Relaxed structures from a DFT study of Nb on As's site in As2Te3 (C2/m)

They can include metastable forms and reference structures, such as a clean host or a free molecule. Learned potentials proposed many of the starting structures, and made any amorphous part.

A periodic cell (As39NbTe60, charge -1, atomic moments summing to 0.6 μB), relaxed in r2SCAN+rVV10:
100
Lattice="-14.6132 0 -0.0479 -6.4507 10.0542 -9.9761 -6.4507 -10.0542 -9.9761" pbc="T T T"
Te -14.831 0.016 -19.64
As -17.358 -0.006 -18.54
Te -12.701 2.055 -17.165
Te -12.685 -2.025 -17.143
Te -19.961 0.006 -17.043
Te -23.819 0.006 -16.705
Te -16.429 -1.993 -16.597
Te -16.429 2.013 -16.602
As -11.61 -4.051 -15.658
As -11.634 4.054 -15.661
As -11.617 -0.001 -15.648
As -18.861 -2.01 -15.546
As -18.858 2.018 -15.546
As -15.129 -4.031 -14.416
As -15.021 0.005 -14.378
As -15.094 4.041 -14.411
As -22.501 1.151 -14.12
As -22.452 -1.546 -13.863
Te -10.243 -6.017 -13.351
Te -17.56 -4.018 -13.355
Te -17.458 0.022 -13.369
Te -10.418 -2.006 -13.314
Te -17.524 4.04 -13.344
Te -10.179 6.022 -13.344
Te -10.232 2.005 -13.248
Te -14.018 -6.026 -12.917
Te -14.017 -2.028 -12.857
Te -13.97 2.031 -12.872
Te -21.275 4.093 -12.903
Te -14.004 6.051 -12.917
Te -21.34 -4.05 -12.805
Te -20.777 0.113 -12.202
Nb -8.98 -0.083 -11.87
As -9.353 -8.051 -11.412
As -16.628 -6.046 -11.435
As -9.276 -4.105 -11.391
As -16.623 -2.015 -11.424
As -16.582 2.05 -11.395
As -9.112 4.091 -11.431
As -16.592 6.065 -11.445
As -9.326 8.062 -11.421
Te -19.159 -6.016 -10.353
Te -11.595 -0.016 -10.44
Te -19.135 6.031 -10.353
Te -11.873 -8.033 -10.305
Te -11.863 -4.024 -10.285
Te -19.162 -2.029 -10.309
Te -19.104 2.124 -10.278
Te -11.798 4.031 -10.343
Te -11.852 8.039 -10.317
Te -8.349 -1.992 -9.782
Te -8.323 1.928 -9.803
Te -15.672 -8.044 -9.681
Te -8.376 -6.026 -9.667
Te -15.63 -4.043 -9.687
Te -15.627 -0.004 -9.687
Te -15.578 4.075 -9.675
Te -8.324 6.058 -9.653
Te -15.664 8.075 -9.685
As -10.836 2.008 -8.708
As -18.219 8.039 -8.662
As -18.218 -8.049 -8.623
As -10.915 -6.026 -8.554
As -18.118 -4.104 -8.561
As -10.851 -1.996 -8.646
As -18.15 0.007 -8.611
As -10.871 6.014 -8.589
As -18.066 4.127 -8.546
Te -6.197 -3.998 -7.171
Te -6.195 0.008 -7.15
Te -13.49 2.007 -7.162
Te -6.17 4.009 -7.196
Te -13.491 -6.026 -7.085
Te -13.479 -1.998 -7.141
Te -13.484 6.044 -7.103
Te -17.314 -6.066 -6.665
Te -17.278 -2.001 -6.677
Te -17.258 2.03 -6.658
Te -9.937 -4.033 -6.627
Te -9.923 0.004 -6.638
Te -9.93 4.03 -6.645
Te -17.289 6.12 -6.64
As -12.385 0.015 -5.666
As -12.392 4 -5.651
As -12.39 -3.99 -5.616
As -5.11 -2.004 -5.637
As -5.108 2.02 -5.647
As -8.662 -1.985 -4.465
As -8.659 2.011 -4.45
As -15.855 -4.02 -4.39
As -15.941 0.034 -4.431
As -15.931 4.086 -4.4
Te -11.084 -2.005 -3.395
Te -3.787 0.007 -3.36
Te -11.091 2.021 -3.401
Te -14.864 -1.953 -2.924
Te -7.566 0.01 -2.932
Te -14.884 2.037 -2.931
As -10.17 0.016 -1.464
Te -12.725 0.011 -0.414

A periodic cell (As39NbTe60, charge +1, atomic moments summing to 0.7 μB), relaxed in r2SCAN+rVV10:
100
Lattice="-14.6132 0 -0.0479 -6.4507 10.0542 -9.9761 -6.4507 -10.0542 -9.9761" pbc="T T T"
Te -14.859 0.02 -19.616
As -17.405 0.019 -18.556
Te -12.694 -1.988 -17.092
Te -20.015 0.015 -17.122
Te -12.676 2.02 -17.061
Te -23.767 -0.01 -16.654
Te -16.481 -1.981 -16.631
Te -16.495 2.035 -16.637
As -11.648 -4.041 -15.631
As -18.932 -2 -15.616
As -11.587 0.006 -15.57
As -18.941 2.03 -15.612
As -11.625 4.057 -15.574
As -22.597 2.222 -14.63
As -22.342 -2.103 -14.503
As -15.145 -4.025 -14.419
As -15.127 0.016 -14.383
As -15.139 4.035 -14.38
Te -17.579 -3.998 -13.375
Te -17.579 0.014 -13.373
Te -17.596 4.032 -13.376
Te -10.261 -6.025 -13.325
Te -10.136 -1.967 -13.333
Te -10.265 1.982 -13.291
Te -10.305 6.082 -13.32
Te -21.429 -0.039 -12.954
Te -21.403 4.082 -13.007
Te -14.065 -6.017 -12.904
Te -21.328 -4.077 -12.927
Te -14.056 -1.985 -12.874
Te -14.071 2.023 -12.857
Te -14.076 6.048 -12.885
As -16.63 -1.988 -11.48
Nb -9.236 -0.034 -11.486
As -9.377 -8.069 -11.397
As -16.661 -6.019 -11.438
As -9.361 -4.11 -11.417
As -16.674 2.021 -11.444
As -9.375 4.129 -11.406
As -16.679 6.039 -11.44
As -9.379 8.091 -11.39
Te -11.893 -3.998 -10.351
Te -19.211 -1.998 -10.392
Te -19.235 2.004 -10.39
Te -19.225 6.044 -10.372
Te -11.915 -8.032 -10.337
Te -19.201 -6.024 -10.346
Te -11.809 0.047 -10.337
Te -11.903 4.051 -10.315
Te -11.913 8.061 -10.323
Te -15.695 -8.033 -9.707
Te -8.407 -6.042 -9.663
Te -15.697 -3.985 -9.717
Te -8.383 -1.986 -9.708
Te -15.7 0.031 -9.7
Te -8.411 2.017 -9.739
Te -15.716 4.033 -9.704
Te -8.402 6.07 -9.68
Te -15.707 8.046 -9.705
As -18.256 -3.916 -8.712
As -18.221 0.045 -8.651
As -18.257 4.017 -8.65
As -18.225 -8.062 -8.626
As -10.947 -6.04 -8.593
As -10.927 -2.002 -8.597
As -10.924 2.053 -8.589
As -10.944 6.071 -8.571
As -18.243 8.031 -8.627
Te -13.517 -2 -7.15
Te -6.289 0.006 -7.194
Te -6.276 4.035 -7.184
Te -13.534 6.039 -7.157
Te -13.565 -6.019 -7.148
Te -6.242 -4.027 -7.133
Te -13.538 2.038 -7.123
Te -17.349 -1.974 -6.69
Te -17.376 2.021 -6.704
Te -17.354 6.015 -6.69
Te -17.281 -6.009 -6.568
Te -10.05 -4.003 -6.646
Te -10.002 0.027 -6.637
Te -10 4.056 -6.627
As -5.195 -1.979 -5.662
As -5.229 2.007 -5.684
As -12.483 -4.014 -5.607
As -12.445 0.025 -5.622
As -12.452 4.037 -5.613
As -16.029 -3.928 -4.45
As -8.723 -1.996 -4.438
As -15.993 0.027 -4.424
As -8.716 2.023 -4.446
As -15.97 3.989 -4.431
Te -11.159 -1.995 -3.393
Te -3.836 0.031 -3.366
Te -11.151 2.033 -3.4
Te -14.92 -1.958 -2.911
Te -7.631 0.01 -2.925
Te -14.909 2.011 -2.9
As -10.205 0.003 -1.465
Te -12.749 0.03 -0.353

A periodic cell (As19NbTe30, charge +2), relaxed in r2SCAN+rVV10 with forces of up to 0.11 eV/Å left:
50
Lattice="-0.8559 0 9.9521 7.3066 -10.0542 0.0239 7.3066 10.0542 0.0239" pbc="T T T"
Te 5.485 -1.93 0.206
Te 5.48 2.061 0.247
Te 5.386 -6.095 0.317
Te 12.674 -0.026 0.438
Te 5.361 6.137 0.386
As 10.101 3.859 1.278
As 10.103 -3.921 1.401
As 10.149 -0.037 1.449
As 2.987 2.158 1.379
As 3.087 -1.994 1.526
Te 7.35 -4.019 2.604
Te 7.348 0.051 2.58
Te 7.468 4.103 2.739
Te 7.55 -8.036 2.786
Te 7.657 8.047 2.878
Te 3.621 4.077 3.313
Te 10.766 -2.028 3.443
Te 3.811 0.076 3.39
Te 10.86 1.996 3.423
Te 3.852 -4.046 3.497
As 8.233 -1.988 4.108
As 8.347 2.025 4.148
As 8.454 -6.014 4.241
As 1.335 0.057 4.284
As 8.61 6.082 4.4
As 4.963 -2.345 5.308
As 5.29 -6.177 5.726
As 12.723 -0.029 5.772
As 5.383 6.069 5.759
As 5.201 2.066 5.877
Te 10.222 -0.009 6.548
Te 10.181 -3.964 6.58
Te 2.7 -1.966 6.612
Te 10.111 3.96 6.645
Te 2.639 2.041 6.669
Te 6.246 -4.057 6.967
Te 6.163 -0.024 7.134
Te 6.321 -8.105 7.317
Te 6.322 4.075 7.272
Te 6.344 8.053 7.314
Nb 3.681 0.122 8.376
As 3.592 -4.181 8.533
As 10.886 -1.903 8.554
As 10.941 1.893 8.56
As 3.594 4.295 8.581
Te 8.377 -5.966 9.592
Te 8.348 -1.944 9.551
Te 8.369 1.952 9.562
Te 1.313 -0.08 9.669
Te 8.439 6.042 9.697

A periodic cell (As39NbTe60, charge +2), relaxed in r2SCAN+rVV10:
100
Lattice="-14.6132 0 -0.0479 -6.4507 10.0542 -9.9761 -6.4507 -10.0542 -9.9761" pbc="T T T"
Te -14.828 -0.005 -19.596
As -17.376 0.01 -18.529
Te -19.976 0.011 -17.1
Te -12.663 2.011 -17.075
Te -12.636 -2.002 -17.039
Te -23.739 0.028 -16.653
Te -16.471 -2.017 -16.618
Te -16.461 2.01 -16.63
As -18.911 -1.997 -15.596
As -11.552 0.019 -15.567
As -18.902 2.024 -15.604
As -11.621 4.061 -15.618
As -11.584 -4.023 -15.539
As -22.564 -2.277 -14.662
As -15.102 -0.019 -14.364
As -22.361 2.097 -14.408
As -15.078 4.013 -14.351
As -15.085 -4.028 -14.34
Te -17.544 -4.025 -13.369
Te -17.544 0.009 -13.36
Te -17.525 4.016 -13.373
Te -10.263 -6.083 -13.285
Te -10.196 -1.955 -13.274
Te -10.157 1.99 -13.273
Te -10.217 6.056 -13.303
Te -21.374 -4.108 -13.024
Te -14.046 -6.045 -12.852
Te -21.401 0.044 -12.9
Te -21.297 4.081 -12.896
Te -14.027 6.035 -12.871
Te -14.034 -2.015 -12.842
Te -14.014 1.98 -12.845
As -9.342 -8.113 -11.375
As -16.647 -6.044 -11.425
As -9.338 -4.153 -11.428
As -16.636 -2.03 -11.433
Nb -9.208 0.022 -11.43
As -16.599 1.975 -11.449
As -9.352 4.146 -11.39
As -16.625 6.022 -11.413
As -9.34 8.069 -11.374
Te -19.202 -6.044 -10.351
Te -19.199 -2.001 -10.371
Te -11.741 -0.026 -10.369
Te -19.191 2.011 -10.376
Te -11.886 -8.068 -10.307
Te -11.865 -4.033 -10.309
Te -11.865 4.039 -10.317
Te -19.169 6.034 -10.324
Te -11.879 8.057 -10.323
Te -8.335 -1.987 -9.768
Te -15.684 -8.035 -9.695
Te -8.381 -6.072 -9.679
Te -15.682 -4.017 -9.698
Te -15.66 -0.028 -9.702
Te -8.364 2.013 -9.703
Te -15.664 3.998 -9.704
Te -15.666 8.049 -9.694
Te -8.38 6.071 -9.642
As -18.241 3.927 -8.717
As -18.218 -8.018 -8.617
As -10.93 -6.075 -8.59
As -18.228 -4.006 -8.64
As -10.874 -2.069 -8.568
As -18.197 -0.036 -8.64
As -10.892 2.09 -8.55
As -10.917 6.101 -8.575
As -18.193 8.103 -8.608
Te -6.258 -4.021 -7.188
Te -6.259 0.018 -7.201
Te -13.517 -6.033 -7.133
Te -13.437 -2.022 -7.133
Te -13.481 2.027 -7.118
Te -6.202 4.064 -7.098
Te -13.53 6.059 -7.132
Te -17.329 -6.013 -6.674
Te -17.365 -2.013 -6.7
Te -17.317 1.979 -6.679
Te -10.031 4.013 -6.658
Te -10.017 -4.032 -6.639
Te -9.954 0.012 -6.621
Te -17.248 6.03 -6.544
As -5.218 -1.984 -5.699
As -5.156 1.99 -5.659
As -12.432 -4.038 -5.584
As -12.382 0.008 -5.6
As -12.456 4.055 -5.598
As -15.923 -3.992 -4.392
As -8.685 -2.012 -4.414
As -15.959 -0.04 -4.395
As -8.689 1.991 -4.411
As -16.001 3.889 -4.439
Te -11.117 -2.017 -3.377
Te -11.121 2.005 -3.376
Te -3.802 -0.019 -3.344
Te -14.866 -2.005 -2.876
Te -7.605 -0.006 -2.907
Te -14.892 1.942 -2.889
As -10.177 -0.006 -1.45
Te -12.725 -0.023 -0.336

A periodic cell (As39NbTe60, charge +2), relaxed in r2SCAN+rVV10:
100
Lattice="-14.6132 0 -0.0479 -6.4507 10.0542 -9.9761 -6.4507 -10.0542 -9.9761" pbc="T T T"
Te -14.826 0.022 -19.601
As -17.376 0.018 -18.539
Te -12.653 -1.98 -17.091
Te -19.974 0.012 -17.114
Te -12.628 2.034 -17.05
Te -23.735 -0.009 -16.66
Te -16.447 -1.995 -16.636
Te -16.481 2.033 -16.629
As -11.611 -4.028 -15.633
As -18.883 -1.989 -15.609
As -11.547 0.011 -15.574
As -18.922 2.027 -15.608
As -11.589 4.057 -15.547
As -22.577 2.286 -14.668
As -15.053 -4.017 -14.358
As -22.329 -2.091 -14.407
As -15.092 0.016 -14.367
As -15.097 4.023 -14.348
Te -17.509 -4.014 -13.399
Te -17.538 0.011 -13.368
Te -17.55 4.026 -13.362
Te -10.223 -6.028 -13.306
Te -10.129 -1.968 -13.287
Te -10.209 1.98 -13.276
Te -10.253 6.109 -13.294
Te -21.368 4.109 -13.034
Te -14.014 -6.038 -12.878
Te -21.294 -4.086 -12.893
Te -21.389 -0.023 -12.897
Te -14.044 6.042 -12.869
Te -14.016 -1.978 -12.848
Te -14.027 2.016 -12.844
As -16.596 -1.975 -11.462
As -9.337 -8.076 -11.383
As -16.618 -6.032 -11.429
As -9.348 -4.146 -11.388
Nb -9.199 -0.012 -11.44
As -16.633 2.029 -11.44
As -9.336 4.15 -11.436
As -16.64 6.034 -11.43
As -9.337 8.104 -11.378
Te -19.185 -1.995 -10.383
Te -11.733 0.004 -10.374
Te -19.192 2.024 -10.375
Te -19.194 6.06 -10.353
Te -11.875 -8.046 -10.327
Te -19.16 -6.022 -10.34
Te -11.862 -4.018 -10.319
Te -11.861 4.048 -10.318
Te -11.882 8.078 -10.319
Te -8.344 2.009 -9.782
Te -15.657 -8.035 -9.701
Te -15.666 -3.983 -9.717
Te -8.347 -1.987 -9.695
Te -15.659 0.024 -9.711
Te -15.672 4.026 -9.707
Te -8.372 6.082 -9.686
Te -15.675 8.045 -9.702
Te -8.38 -6.058 -9.646
As -18.223 -3.902 -8.717
As -18.19 -8.068 -8.627
As -10.926 -6.067 -8.585
As -10.873 -2.055 -8.555
As -18.193 0.064 -8.649
As -10.885 2.099 -8.578
As -18.222 4.04 -8.644
As -10.915 6.104 -8.591
As -18.209 8.055 -8.619
Te -6.253 0.021 -7.203
Te -6.233 4.044 -7.176
Te -13.53 -6.03 -7.148
Te -6.213 -4.034 -7.127
Te -13.475 -1.997 -7.122
Te -13.431 2.042 -7.147
Te -13.502 6.059 -7.13
Te -17.331 -1.971 -6.683
Te -17.332 2.027 -6.712
Te -9.992 4.033 -6.677
Te -17.323 6.036 -6.682
Te -17.241 -6.006 -6.55
Te -10.04 -4.013 -6.638
Te -9.947 0.005 -6.629
As -5.174 -1.96 -5.678
As -5.181 2.013 -5.691
As -12.465 -4.015 -5.6
As -12.373 0.021 -5.607
As -12.408 4.071 -5.601
As -15.982 -3.884 -4.441
As -8.692 -2.006 -4.425
As -15.948 0.027 -4.399
As -8.673 2 -4.424
As -15.935 3.989 -4.395
Te -11.123 -1.994 -3.382
Te -3.792 0.037 -3.353
Te -11.102 2.027 -3.392
Te -14.884 -1.945 -2.879
Te -7.599 -0.006 -2.92
Te -14.864 2.005 -2.887
As -10.164 -0.001 -1.457
Te -12.717 0.042 -0.343

A periodic cell (As39NbTe60), relaxed in r2SCAN+rVV10:
100
Lattice="-14.6132 0 -0.0479 -6.4507 10.0542 -9.9761 -6.4507 -10.0542 -9.9761" pbc="T T T"
Te -14.824 0.004 -19.626
As -17.361 0.003 -18.54
Te -12.667 -2.003 -17.126
Te -19.956 -0.001 -17.051
Te -12.676 2.021 -17.108
Te -23.773 -0.004 -16.688
Te -16.428 -2.006 -16.604
Te -16.436 1.999 -16.599
As -11.612 -4.016 -15.627
As -18.856 -2.027 -15.569
As -11.576 0.005 -15.623
As -18.867 2.023 -15.556
As -11.613 4.037 -15.623
As -15.1 -4.05 -14.384
As -15.113 4.022 -14.39
As -15.014 -0.015 -14.342
As -22.445 1.264 -13.993
As -22.39 -1.403 -13.912
Te -17.455 -0.01 -13.357
Te -10.207 -6.024 -13.328
Te -17.53 -4.031 -13.341
Te -17.545 4.03 -13.342
Te -10.187 6.027 -13.326
Te -10.252 -1.986 -13.246
Te -10.258 1.988 -13.226
Te -14.012 -6.05 -12.885
Te -21.287 4.083 -12.88
Te -14.024 6.032 -12.887
Te -21.299 -4.085 -12.847
Te -13.989 -2.038 -12.829
Te -14.001 2.022 -12.827
Te -20.755 0.045 -12.022
Nb -8.946 -0.008 -11.765
As -9.345 -8.075 -11.403
As -16.612 -6.07 -11.422
As -9.213 -4.127 -11.385
As -16.611 -2.052 -11.394
As -16.628 2.01 -11.413
As -9.168 4.105 -11.412
As -16.604 6.055 -11.436
As -9.331 8.05 -11.41
Te -11.582 -0.007 -10.413
Te -11.873 -8.04 -10.297
Te -19.15 -6.037 -10.33
Te -11.825 -4.028 -10.309
Te -19.157 -2.108 -10.288
Te -19.184 2.091 -10.299
Te -11.815 4.032 -10.327
Te -19.15 6.046 -10.337
Te -11.862 8.03 -10.308
Te -15.657 -8.061 -9.679
Te -8.35 -6.064 -9.658
Te -15.612 -4.058 -9.661
Te -8.335 -1.989 -9.744
Te -15.656 -0.004 -9.679
Te -8.345 1.982 -9.746
Te -15.608 4.061 -9.678
Te -8.33 6.06 -9.667
Te -15.652 8.06 -9.693
As -10.865 2.032 -8.659
As -18.209 8.088 -8.67
As -18.199 -8.055 -8.627
As -10.896 -6.027 -8.565
As -10.854 -1.999 -8.64
As -18.181 -0.007 -8.618
As -10.877 6.037 -8.583
As -18.092 -4.142 -8.522
As -18.067 4.203 -8.515
Te -6.196 -4.04 -7.175
Te -13.482 -1.994 -7.173
Te -6.225 0.012 -7.168
Te -13.489 2.013 -7.163
Te -6.188 4.056 -7.155
Te -13.485 -6.03 -7.106
Te -13.48 6.037 -7.124
Te -17.316 -2 -6.681
Te -17.302 2.008 -6.687
Te -17.295 -6.088 -6.628
Te -9.949 -4.031 -6.627
Te -9.94 0.001 -6.638
Te -9.938 4.022 -6.642
Te -17.291 6.095 -6.641
As -5.153 -2.001 -5.664
As -12.399 0.01 -5.678
As -5.129 2.027 -5.654
As -12.392 4.006 -5.651
As -12.406 -3.986 -5.643
As -15.873 -4.038 -4.386
As -8.663 -2.01 -4.434
As -15.942 0.004 -4.404
As -8.66 1.998 -4.43
As -15.9 4.032 -4.384
Te -11.085 -2.006 -3.379
Te -3.793 0.002 -3.351
Te -11.084 2.016 -3.375
Te -14.867 -1.982 -2.907
Te -7.572 -0.006 -2.907
Te -14.878 1.993 -2.901
As -10.151 -0.005 -1.472
Te -12.719 0.011 -0.4

A periodic cell (As19NbTe30), relaxed in r2SCAN+rVV10 with forces of up to 0.13 eV/Å left:
50
Lattice="-0.8559 0 9.9521 7.3066 -10.0542 0.0239 7.3066 10.0542 0.0239" pbc="T T T"
Te 5.424 -2.022 0.243
Te 5.442 1.986 0.224
Te 5.327 -6.086 0.385
Te 5.336 6.06 0.382
Te 12.601 -0.011 0.486
As 10.076 -4.031 1.404
As 10.058 -0.011 1.439
As 2.998 2.026 1.442
As 10.063 3.996 1.416
As 2.987 -2.022 1.472
Te 7.377 -4.082 2.645
Te 7.305 -0.024 2.583
Te 7.376 4.063 2.647
Te 7.564 -8.068 2.823
Te 7.564 8.055 2.836
Te 3.675 4.062 3.328
Te 3.68 -4.074 3.351
Te 10.797 -2.017 3.41
Te 3.739 -0.014 3.376
Te 10.783 1.986 3.418
As 8.277 -2.036 4.103
As 8.257 2.005 4.098
As 8.525 -6.074 4.292
As 1.285 -0.001 4.294
As 8.527 6.057 4.302
As 5.278 -2.314 5.723
As 5.341 2.334 5.702
As 5.393 -6.185 5.826
As 5.418 6.178 5.833
As 12.675 -0.003 5.857
Te 10.188 -3.972 6.582
Te 2.778 -2.017 6.607
Te 10.18 -0.016 6.601
Te 2.84 1.994 6.591
Te 10.167 3.939 6.589
Te 6.097 -0.001 7.001
Te 6.324 -4.132 7.255
Te 6.35 4.126 7.27
Te 6.336 -8.114 7.381
Te 6.344 8.108 7.385
Nb 3.713 -0.034 8.418
As 3.552 4.205 8.532
As 3.523 -4.241 8.566
As 10.855 -1.948 8.637
As 10.851 1.918 8.626
Te 8.366 -6.043 9.61
Te 8.317 -2.002 9.587
Te 1.235 -0.006 9.624
Te 8.318 1.985 9.597
Te 8.336 6.009 9.64

A periodic cell (As39NbTe60), relaxed in r2SCAN+rVV10:
100
Lattice="-14.6132 0 -0.0479 -6.4507 10.0542 -9.9761 -6.4507 -10.0542 -9.9761" pbc="T T T"
Te -14.846 0.003 -19.653
As -17.404 0.01 -18.57
Te -12.664 -1.997 -17.063
Te -20.003 0.001 -17.142
Te -12.678 2.002 -17.077
Te -16.491 -2.004 -16.65
Te -23.741 0.001 -16.676
Te -16.503 2.007 -16.652
As -11.599 -4.048 -15.602
As -18.93 -1.999 -15.622
As -11.548 0.006 -15.567
As -18.949 1.999 -15.624
As -11.637 4.058 -15.617
As -22.355 -2.14 -14.526
As -22.326 2.115 -14.538
As -15.136 -4.03 -14.392
As -15.134 -0.011 -14.386
As -15.132 4.008 -14.388
Te -17.583 -4.013 -13.393
Te -17.584 0.005 -13.388
Te -10.144 1.95 -13.351
Te -17.578 4.011 -13.387
Te -10.272 -6.05 -13.338
Te -10.151 -1.949 -13.349
Te -10.253 6.051 -13.332
Te -21.333 4.082 -12.964
Te -14.071 -6.039 -12.894
Te -21.357 -4.092 -12.942
Te -14.059 -2.016 -12.879
Te -21.444 0.013 -12.941
Te -14.054 1.99 -12.879
Te -14.068 6.022 -12.896
As -16.68 -2.021 -11.465
Nb -9.304 0.01 -11.482
As -16.676 1.993 -11.468
As -9.368 -8.093 -11.417
As -16.685 -6.047 -11.433
As -9.383 -4.098 -11.397
As -9.374 4.09 -11.416
As -16.675 6.022 -11.443
As -9.367 8.06 -11.41
Te -19.222 -6.043 -10.351
Te -19.228 -2.023 -10.387
Te -19.223 2.019 -10.387
Te -11.914 -8.057 -10.337
Te -11.918 -4.024 -10.315
Te -11.822 -0.017 -10.349
Te -11.9 4.03 -10.337
Te -19.209 6.036 -10.341
Te -11.915 8.047 -10.331
Te -8.42 -1.961 -9.75
Te -15.709 -8.04 -9.718
Te -8.422 -6.057 -9.69
Te -15.716 -4.015 -9.717
Te -15.706 -0.003 -9.717
Te -8.418 1.981 -9.748
Te -15.701 4.012 -9.723
Te -8.397 6.06 -9.704
Te -15.7 8.045 -9.725
As -18.234 0.006 -8.673
As -18.241 -8.041 -8.614
As -10.971 -6.055 -8.602
As -18.25 -3.99 -8.645
As -10.967 2.045 -8.578
As -18.233 4.002 -8.649
As -10.948 6.081 -8.592
As -18.228 8.065 -8.618
As -10.969 -2.018 -8.547
Te -6.278 -4.02 -7.192
Te -6.292 0.018 -7.202
Te -6.253 4.035 -7.155
Te -13.534 6.048 -7.163
Te -13.556 -6.049 -7.148
Te -13.521 -2.02 -7.143
Te -13.524 2.04 -7.141
Te -17.343 -6.018 -6.673
Te -17.38 -2.007 -6.708
Te -17.353 1.987 -6.71
Te -10.038 4.025 -6.668
Te -17.314 6.018 -6.668
Te -10.056 -4.037 -6.643
Te -10.036 -0.003 -6.644
As -5.227 -1.981 -5.701
As -5.192 1.998 -5.677
As -12.485 -4.054 -5.615
As -12.481 0.014 -5.638
As -12.451 4.075 -5.619
As -15.978 -3.977 -4.457
As -16.006 3.958 -4.458
As -8.727 -2.018 -4.438
As -15.99 -0.01 -4.44
As -8.719 2.003 -4.432
Te -11.154 -2.01 -3.402
Te -3.832 -0.008 -3.382
Te -11.149 2.012 -3.403
Te -14.917 -1.99 -2.924
Te -7.635 -0.004 -2.937
Te -14.92 1.977 -2.932
As -10.226 -0.009 -1.472
Te -12.758 -0.004 -0.355

A periodic cell (As19NbTe30, charge -2), relaxed in r2SCAN+rVV10 with forces of up to 0.16 eV/Å left:
50
Lattice="-0.8559 0 9.9521 7.3066 -10.0542 0.0239 7.3066 10.0542 0.0239" pbc="T T T"
Te 5.472 1.866 0.16
Te 5.508 -2.057 0.312
Te 5.351 6.05 0.343
Te 5.41 -6.138 0.415
Te 12.605 -0.078 0.439
As 3.019 1.845 1.344
As 10.152 -4.113 1.419
As 3.011 -2.059 1.421
As 10.076 -0.016 1.415
As 10.174 4.063 1.503
Te 7.422 4.087 2.647
Te 7.397 -4.129 2.711
Te 7.34 -0.011 2.693
Te 7.564 -8.123 2.781
Te 7.548 8.039 2.802
Te 3.737 4.025 3.341
Te 10.773 -2.027 3.437
Te 3.782 -0.055 3.413
Te 3.697 -4.052 3.465
Te 10.858 2 3.469
As 8.318 2.047 4.125
As 8.555 -6.119 4.242
As 8.288 -2.067 4.203
As 1.31 -0.06 4.264
As 8.54 6.082 4.311
As 5.511 2.336 5.628
As 5.026 6.127 5.62
As 12.534 0.026 5.733
As 5.467 -6.133 5.838
As 4.974 -1.474 6.239
Te 10.065 0.01 6.588
Te 3.01 1.912 6.558
Te 10.23 3.952 6.647
Te 9.902 -4.052 6.666
Te 2.347 -2.106 6.812
Te 6.288 4.308 7.14
Te 6.114 8.026 7.147
Te 6.321 -4.132 7.232
Te 6.55 0.482 7.22
Te 6.321 -8.22 7.316
Nb 3.941 -0.256 8.171
As 3.576 4.05 8.538
As 3.753 -4.23 8.594
As 10.787 -1.986 8.567
As 10.832 1.931 8.593
Te 1.412 -0.095 9.533
Te 8.392 -6.147 9.619
Te 8.29 -2.021 9.637
Te 8.333 2.057 9.637
Te 8.452 5.984 9.664

A periodic cell (As39NbTe60, charge -2), relaxed in r2SCAN+rVV10:
100
Lattice="-14.6132 0 -0.0479 -6.4507 10.0542 -9.9761 -6.4507 -10.0542 -9.9761" pbc="T T T"
Te -14.808 -0.013 -19.607
As -17.36 0.024 -18.52
Te -12.631 2.042 -17.088
Te -12.609 -2.013 -17.005
Te -19.923 0.034 -17.05
Te -16.451 -2.013 -16.6
Te -23.727 0.003 -16.614
Te -16.385 2.02 -16.617
As -18.808 2.038 -15.575
As -11.611 4.075 -15.631
As -11.519 -4.046 -15.542
As -18.861 -1.992 -15.511
As -11.51 -0.039 -15.491
As -22.211 2.328 -14.515
As -15.228 -4.076 -14.424
As -15.084 0.006 -14.367
As -15.069 4.012 -14.353
As -22.685 -1.4 -13.751
Te -17.526 0.049 -13.369
Te -10.022 1.988 -13.391
Te -10.207 -6.059 -13.317
Te -17.649 -4.049 -13.345
Te -17.499 4.025 -13.327
Te -10.234 6.059 -13.307
Te -10.703 -2.029 -13.2
Te -14.076 -6.036 -12.906
Te -13.967 1.993 -12.862
Te -21.266 4.221 -12.928
Te -14.002 6.034 -12.852
Te -21.323 -4.141 -12.847
Te -14.16 -2.049 -12.835
Te -21.054 0.567 -12.823
Nb -9.08 -0.184 -11.795
As -16.679 -2.016 -11.478
As -9.345 -8.093 -11.391
As -16.666 -6.075 -11.387
As -9.19 -4.119 -11.426
As -9.308 4.057 -11.391
As -16.621 6.035 -11.373
As -16.59 2.051 -11.344
As -9.337 8.027 -11.345
Te -19.271 -1.961 -10.353
Te -11.653 -0.018 -10.413
Te -11.878 -8.045 -10.3
Te -19.21 -6.07 -10.322
Te -11.856 -4.05 -10.303
Te -19.104 2.096 -10.264
Te -11.818 3.987 -10.322
Te -19.137 6.025 -10.259
Te -11.864 8.028 -10.26
Te -8.33 -2.002 -9.765
Te -8.362 1.886 -9.826
Te -15.665 -8.045 -9.668
Te -8.377 -6.051 -9.665
Te -15.716 -4.01 -9.714
Te -15.66 -0.04 -9.687
Te -15.587 4.046 -9.642
Te -8.347 6.027 -9.624
Te -15.656 8.061 -9.648
As -18.273 -3.981 -8.677
As -10.833 1.914 -8.659
As -10.926 -5.998 -8.584
As -10.858 -2.039 -8.647
As -18.199 0.009 -8.637
As -18.214 -8.053 -8.542
As -18.105 4.076 -8.49
As -10.892 6.025 -8.519
As -18.181 8.071 -8.524
Te -13.498 1.984 -7.151
Te -13.485 -6.025 -7.115
Te -6.273 -3.991 -7.15
Te -13.492 -2.015 -7.145
Te -6.237 0.041 -7.145
Te -6.144 4.012 -7.126
Te -13.475 6.036 -7.075
Te -17.33 -5.965 -6.706
Te -17.35 -2.013 -6.695
Te -9.968 -4.031 -6.631
Te -9.959 -0.028 -6.631
Te -17.277 1.979 -6.642
Te -9.94 4.002 -6.608
Te -17.245 6.101 -6.586
As -5.181 -1.984 -5.669
As -12.416 -3.992 -5.622
As -12.417 -0.007 -5.65
As -5.111 2.001 -5.608
As -12.394 3.98 -5.621
As -15.945 -3.873 -4.398
As -8.671 -2.024 -4.381
As -15.955 -0.013 -4.382
As -8.703 1.978 -4.412
As -15.886 4.007 -4.368
Te -11.128 1.983 -3.371
Te -11.101 -2.028 -3.348
Te -3.802 -0.022 -3.324
Te -7.589 -0.01 -2.887
Te -14.892 1.943 -2.894
Te -14.866 -1.966 -2.845
As -10.197 -0.01 -1.401
Te -12.731 -0.01 -0.308
